Ga2PAs (R-3m) by GGA-PBE -> volume 19 Å3/atom
3C-silicon carbide, -1.6% uniaxial strain along [110] by GGA-PBEsol -> volume 10 Å3/atom; vs measured: unstrained SiC (F-43m): volume = 10.35 Å³/atom (diffraction)